AM05 predicts that tetragonal CuPt (space group P4/mmm, tetragonal) has a calculated bandgap of 0.00 eV.
DFT-LDA gives Ni2GeSi (space group Pmn21) (-2% biaxial strain in the (001) plane) a calculated bandgap of 0.00 eV.
HSE06 hybrid DFT predicts that monoclinic ZrSnS4 (space group P2/m, monoclinic) (under 1.5 GPa) has a calculated bandgap of 0.32 eV.
DFT-LDA gives BaCl2 (space group Pnma) (-2.25% biaxial strain in the (100) plane) a calculated bandgap of 4.57 eV.
HSE03 gives monoclinic Hg3ZnS2Se2 (space group Cm, monoclinic) a calculated bandgap of 0.43 eV.
HSE06@PBE gives LiSbO2 (space group P4mm) (-0.8% uniaxial strain along [110]) (remark: doubtful: the step to a band edge, which was taken from another method's bands, may not hold here) a calculated bandgap of 2.03 eV.
HSEsol predicts that Al4SbAs3 (space group P-43m) (on the lattice of Ga4SbAs3) has a calculated bandgap of 1.32 eV.
DFT (PBE) predicts that CdI2-type HfS2 ((0001) in-plane biaxial strain of -1.5%) has a calculated bandgap of 0.72 eV. Experiment gives unstrained HfS2 (1T layered, P-3m1) a band gap of 2.0 eV.
DFT (PBE) predicts that tetragonal Pb2ZrTiO6 (space group P4mm, tetragonal) (under uniaxial strain of -3% in the [110] direction) has a calculated bandgap of 1.84 eV.
PBE0 gives tetragonal Ruddlesden-Popper Sr3Hf2O7 (space group I4/mmm) a calculated bandgap of 6.03 eV.
optB88-vdW gives orthorhombic YScNi2Ga10 (space group Pmmm, orthorhombic) a calculated bandgap of 0.00 eV.
DFT-LDA predicts that orthorhombic CaLaAuSi3 (space group Amm2, orthorhombic) (lattice parameters set to BaLaAuSi3 values) has a calculated bandgap of 0.00 eV.
rSCAN predicts that rhombohedral Nb5C2Ge2Sn (space group R3m, rhombohedral) has a calculated bandgap of 0.00 eV.
DFT (PBEsol) predicts that trigonal TaNbCN (space group P3m1, trigonal) ((0001) in-plane biaxial strain of -1.2%) has a calculated bandgap of 0.00 eV.
optB88-vdW gives trigonal GaBP2 (space group P-3m1, trigonal) (lattice parameters set to AlBP2 values) a calculated bandgap of 0.00 eV.
vdW-DF-cx gives orthorhombic KLaPt2Sb2 (space group Pmm2, orthorhombic) ((001) in-plane biaxial strain of -1%) a calculated bandgap of 0.00 eV.